Simulation summary

Experimentally, ZnGeAs2 (I-42d) has a = 5.672, c = 11.153 Å (chalcopyrite, 298 K). With rVV10, we obtain for chalcopyrite ZnGeAs2 a lattice parameter a of 5.787 Å and a lattice constant c of 11.447 Å.
As measured, Co3YB2 (P6/mmm) has a = 5.031, c = 3.036 Å (polycrystal, powder XRD). Calculations on Co3YB2 (space group P6/mmm) with rev-vdW-DF2 yield a lattice parameter a of 4.968 Å and a lattice constant c of 3.017 Å.
Experiment gives HgPt (P4/mmm) a = 2.971, c = 3.825 Å (diffraction). Calculations on L10 HgPt with GGA-PBEsol yield a lattice parameter a of 2.976 Å and a lattice constant c of 3.874 Å.
When AuSe (C2/m) is measured, a = 8.363 Å (powder X-ray diffraction, on the paper's own axes). Calculations on AuSe (space group C2/m) with MS2 yield a lattice parameter a of 8.697 Å, a lattice parameter b of 3.676 Å, a lattice constant c of 6.229 Å and a lattice parameter β of 105.56 degrees.
With SCAN, we obtain for Ta2K3AsS11 (space group Cc) a lattice parameter a of 14.381 Å, a lattice parameter b of 12.591 Å, a lattice constant c of 9.554 Å and a lattice parameter β of 99.90 degrees.
In the lab, AlNaGe (P4/nmm) shows a = 4.163, c = 7.415 Å (anti-PbFCl type, tetragonal, XRD). With LAK, we obtain for AlNaGe (space group P4/nmm) a lattice parameter a of 4.155 Å and a lattice constant c of 7.353 Å.
Experimentally, CeN (Fm-3m) has a = 5.022 Å (rocksalt). Calculations on CeN (space group Fm-3m) with optB88-vdW yield a lattice parameter a of 5.063 Å.
In experiments on ZrCuRbSe3 (Cmcm), a = 3.895 Å (single crystal, 293 K, single-crystal X-ray diffraction, on the paper's own axes). Calculations on ZrCuRbSe3 (space group Cmcm) with rVV10 yield a lattice parameter a of 3.955 Å, a lattice parameter b of 15.162 Å and a lattice constant c of 10.329 Å.
Measurements on MgY (Pm-3m) find a = 3.789 Å (diffraction). Calculations on B2 MgY (space group Pm-3m) with r²SCAN0 yield a lattice parameter a of 3.823 Å.
Experiment gives NaInSe2 (R-3m) a = 3.972, c = 20.89 Å (diffraction). With GGA-PBEsol, we obtain for NaInSe2 (space group R-3m) a lattice parameter a of 3.971 Å and a lattice constant c of 20.916 Å.
In experiments on CaI2 (P-3m1), a = 4.489, c = 6.974 Å. Calculations on CaI2 (space group P-3m1) with r²SCAN+rVV10 yield a lattice parameter a of 4.468 Å and a lattice constant c of 6.975 Å.
Calculations on LiH3Se2O6 (space group Pc) with revPBE (remark: it relaxed far from the starting structure) yield a lattice parameter a of 6.056 Å, a lattice parameter b of 10.851 Å, a lattice constant c of 8.649 Å and a lattice parameter β of 126.83 degrees.
In experiments on SnCd2O4 (Pbam), a = 5.546, b = 9.888, c = 3.193 Å (diffraction, on the paper's own axes). Calculations on orthorhombic SnCd2O4 with GGA-PBE yield a lattice parameter a of 5.644 Å, a lattice parameter b of 10.107 Å and a lattice constant c of 3.240 Å.
When GaTe (C2/m) is measured, a = 17.404, b = 4.077, c = 10.456 Å (on the paper's own axes). Calculations on monoclinic GaTe with revTPSS yield a lattice parameter a of 18.232 Å, a lattice parameter b of 4.089 Å, a lattice constant c of 10.808 Å and a lattice parameter β of 108.01 degrees.
In experiments on ZrSiS (P4/nmm), a = 3.544 Å (tetragonal). With r²SCAN+D3, we obtain for ZrSiS (space group P4/nmm) a lattice parameter a of 3.536 Å and a lattice constant c of 8.079 Å.
Experimentally, Sc2ZnS4 (Fd-3m) has a = 10.483 Å (spinel). With r²SCAN, we obtain for spinel Sc2ZnS4 a lattice parameter a of 10.490 Å.
In experiments on BeS (F-43m), a = 4.85 Å (zincblende, 298 K). With r²SCAN-L, we obtain for zinc-blende BeS (space group F-43m) a lattice parameter a of 4.863 Å.
As measured, LaS (Fm-3m) has a = 5.857 Å (rocksalt, powder XRD). Calculations on rock-salt LaS with B3LYP yield a lattice parameter a of 5.949 Å.
As measured, VLuO4 (I41/amd) has a = 7.023, c = 6.231 Å (zircon, 298 K, powder XRD Rietveld). With r²SCAN+D3, we obtain for zircon-type VLuO4 a lattice parameter a of 6.995 Å and a lattice constant c of 6.203 Å.
As measured, MnPSe3 (R-3) has a = 6.394, c = 20.019 Å (100 K). Calculations on MnPSe3 (space group R-3) with HSE06+D3 (remark: D3 may have made this false) yield a lattice parameter a of 6.289 Å and a lattice constant c of 19.415 Å.
Experiment gives Re3B (Cmcm) a = 2.89, b = 9.313, c = 7.258 Å (diffraction, on the paper's own axes). Calculations on Re3B (space group Cmcm) with r²SCAN+D3 yield a lattice parameter a of 2.888 Å, a lattice parameter b of 9.317 Å and a lattice constant c of 7.257 Å.
With vdW-DF2, we obtain for SnTiRh2 (space group I4/mmm) a lattice parameter a of 4.256 Å and a lattice constant c of 7.546 Å.
Experimentally, K2Te (Fm-3m) has a = 8.15 Å (fluorite, X-ray diffraction). Calculations on antifluorite K2Te with r²SCAN yield a lattice parameter a of 8.180 Å.
As measured, KClO3 (P21/m) has a = 4.657, b = 5.591, c = 7.099 Å (single crystal, single-crystal X-ray diffraction, on the paper's own axes). Calculations on monoclinic KClO3 (space group P21/m) with vdW-DF2 yield a lattice parameter a of 4.668 Å, a lattice parameter b of 5.696 Å, a lattice constant c of 7.096 Å and a lattice parameter β of 108.85 degrees.
In the lab, LuPO4 (I41/amd) shows a = 6.792, c = 5.955 Å (zircon). Calculations on zircon-type LuPO4 (space group I41/amd) with vdW-DF2 yield a lattice parameter a of 6.927 Å and a lattice constant c of 6.107 Å.
Experiment gives Rb2S (Fm-3m) a = 7.65 Å. With r²SCAN, we obtain for cubic Rb2S a lattice parameter a of 7.772 Å.
Measurements on BiTeI (P3m1) find a = 4.339 Å. Calculations on BiTeI (space group P3m1) with RPBE (remark: it relaxed far from the starting structure) yield a lattice parameter a of 4.495 Å and a lattice constant c of 9.005 Å.
Experimentally, MoNa3O4Cl (P4/nmm) has a = 7.494, c = 5.341 Å (296 K, diffraction). Calculations on MoNa3O4Cl (space group P4/nmm) with PBE+D3 yield a lattice parameter a of 7.476 Å and a lattice constant c of 5.305 Å.
Measurements on Ba4NaSb3O12 (Im-3m) find a = 8.278 Å (298 K, diffraction). With B3LYP, we obtain for Ba4NaSb3O12 (space group Im-3m) a lattice parameter a of 8.386 Å.
In experiments on CoSb2O6 (P42/mnm), a = 4.64, c = 9.25 Å (trirutile). Calculations on trirutile CoSb2O6 with revPBE+D3 (remark: D3 may have made this false) yield a lattice parameter a of 4.692 Å and a lattice constant c of 9.490 Å.
In the lab, Nb2CAs (P63/mmc) shows a = 3.322, c = 11.911 Å (293 K, powder XRD). With BLYP, we obtain for Nb2CAs MAX phase (space group P63/mmc) a lattice parameter a of 3.399 Å and a lattice constant c of 12.072 Å.
With revPBE+D3, we obtain for PtPr (space group Pnma) a lattice parameter a of 7.266 Å, a lattice parameter b of 4.581 Å and a lattice constant c of 5.707 Å.